Calculations on substitutional Sb on the Se site (Sb_{Se}) (site 2 of 3) in Y3CuSiSe7 in P6_3 (on 1 of 14 sublattice sites) with r²SCAN+rVV10 yield a calculated widest gap near the Fermi level of 1.304 eV and a calculated gap between filled and empty levels of 0.000 eV. Experiment gives undoped ZnSiAs2 (I-42d) a band gap of 1.74 eV (experimental pseudodirect gap quoted from Landolt-Börnstein). With B1WC, we obtain for substitutional Sn on the Si site (Sn_{Si}) in chalcopyrite ZnSiAs2 (on 1 of 8 sublattice sites) a calculated widest gap near the Fermi level of 1.779 eV and a calculated gap between filled and empty levels of 1.779 eV.